Calculated properties

Mo6Nb2Ta (C2/m, No. 12) by r2SCAN meta-GGA -> density of states within about 0.2 eV of the Fermi energy 0.463 states/eV per atom
Ga3Hf2 (Cmcm, No. 63), under uniaxial strain of +1.5% in the [010] direction by DFT (PBEsol) -> longest Hf bond length in the first coordination shell 3.119 Å, mean strain normal to the load axis -0.457 %
AlBiHRb (P3m1, No. 156) by MACE-MPA-0 (machine-learned potential) -> bulk modulus B0 21 GPa
NiAs-type MoN, +1.8% [11-20]/[1-100] shear strain by WC -> calculated VBM–CBM gap 0.00 eV; vs experimental value: unstrained MoN (phase not stated): band gap = 0 eV (a metal, no gap)
BiBrCa4Te2 (I4/mmm, No. 139) by DFT-LDA -> calculated VBM–CBM gap 1.09 eV
SnTe3Th (P2_1/m, No. 11) by HSE06 hybrid DFT -> calculated Eg (direct) 1.054 eV
AgLaNZr (Cmcm, No. 63), under biaxial strain of +2% in the (100) plane, other dimensions fixed by DFT (PBEsol) -> density of states within about 0.2 eV of the Fermi energy 0.656 states/eV per atom, strain-induced change in total energy 11.40 meV/atom, mean biaxial stress (tension positive) 4.751 GPa
LiInGeS4 (I-4) by HSE06 hybrid DFT (remark: doubtful) -> harmonic average of the effective mass of holes over crystal directions 1.101 m0
high tridymite (O2Si) by HSE06+BSE -> binding energy Eb of the lowest-energy direct exciton 1.378 eV, refractive index n at 589 nm with electron-hole interaction 1.496; vs experimental value: refractive index = 1.47 (tridymite, mean index, high-temperature form); O2Si (α-quartz, P3121): exciton binding energy = 0.6 eV (single crystal, approximate, absorption edge minus first exciton peak)
PdSi (C2/m, No. 12), constrained to the NiSi lattice by r2SCAN meta-GGA -> elastic Debye temperature θD 431.7 K
As3Ca2CsMg2 (Pmmm, No. 47) by TASK -> CBM effective mass 0.43 m0
Hg2PdTa (P4/mmm, No. 123) by PBEsol+DMFT -> largest local d moment surviving at long times in the paramagnet 0.030 μB, largest instantaneous d-electron local moment 0.720 μB, quasiparticle mass renormalization 1.010
SiTiZr (P-62m, No. 189) by SevenNet-l3i5 (machine-learned potential) -> enthalpy of formation -0.78 eV per atom
AlInSb2 (R3m, No. 160), -1% (0001) biaxial strain by r2SCAN meta-GGA -> harmonic average of the effective mass of holes over crystal directions 0.129 m0, strain-induced change in total energy 2.172 meV/atom, mean biaxial stress (tension positive) -1.102 GPa
Cu2HgS2SeSiTe (Cm, No. 8), under uniaxial strain of +3% in the [001] direction by DFT (PBEsol) (remark: doubtful: the gap is so narrow that the bands may be inverted) -> harmonic average of the effective mass of holes over crystal directions 0.638 m0
C8H20Cl4Se2Sn (P2_1/c, No. 14) by r2SCAN+D3(BJ)-ATM -> V/N 11.8 Å³ per atom; vs experimental value: volume = 11.92 Å³/atom (120 K, diffraction)
Bi2In6PSb3 (Cm, No. 8) by DFT (PBEsol) -> enthalpy of formation -0.02 eV per atom
Al6CoCu (P-6m2, No. 187) by PET-OMat-S (machine-learned potential) (remark: without LO-TO splitting) -> highest Γ-point phonon frequency 370 1/cm
NiY2Zn3 (Pmm2, No. 25) by DFT (PBEsol) -> density 6.401 g/cc, mean nearest-neighbor separation 2.612 Å, unit-cell parameter a 3.542 Å, unit cell dimension b 4.263 Å, cell length c 7.435 Å, mean bond length between the Y site and its 12 nearest neighbours 3.042 Å
AsCsS3 (Immm, No. 71) by HSE06 hybrid DFT -> calculated Eg (direct) 2.700 eV
CuGeSc (P6_3/mmc, No. 194) by DFT (PBEsol) (remark: doubtful) -> enthalpy of formation -0.65 eV per atom
Fe3Zn (Immm, No. 71) by DFT (PBEsol) -> density of states within about 0.2 eV of the Fermi energy 0.767 states/eV per atom, Fermi velocity averaged over the Fermi surface 2.696 10⁵ m/s, DOS spin polarization near EF -0.07 %, largest local magnetic moment (spin contribution) 2.237 μB, energy difference ΔE with respect to the Fm-3m phase -18.81 meV/atom
O4ScTa (Cmmm, No. 65) by B3LYP -> calculated VBM–CBM gap 4.09 eV
Al5W (R32, No. 155) by DFT-LDA -> V/N 14.9 Å³ per atom